Computed values

compound & space group & system & theory & atomic volume [Å3/atom] & lab value \\
\hline
OsPtAs₄ & P2₁/c & non-spin-polarized & r²SCAN & 18.3 & - \\
TlAgF₂ & P4/mmm & - & r²SCAN & 18.1 & - \\
Cr2Ta4O13 & C2/m & - & GGA-PBE & 13.3 & - \\
CsRb₂YBr₆ & Pc & - & r2SCAN+rVV10 & 39.2 & - \\
ZrNb4O8 & P63/mmc & - & r²SCAN & 12.2 & - \\
ScVGe & I4/mmm & - & GGA-PBEsol & 16.5 & - \\
Na₂AuSb & Cmcm & - & r²SCAN & 25.8 & volume 25.62 Å³/atom (diffraction) \\
BiFeO₃ & P31c & - & r2SCAN+U & 13.3 & BiFeO3 (R3c): volume 12.47 Å³/atom (295 K, diffraction) \\
Cs₃Y₇Se₁₂ & Pnnm & - & r2SCAN+rVV10 & 31.4 & - \\
Ta₂Nb₅C₃Te₈ & P-3m1 & - & GGA-PBE & 22.5 & - \\
Be₇BAs₃ & Amm2 & - & r²SCAN & 12.1 & - \\
AgAuI₂ & P3₂21 & - & r2SCAN+rVV10 & 30.7 & - \\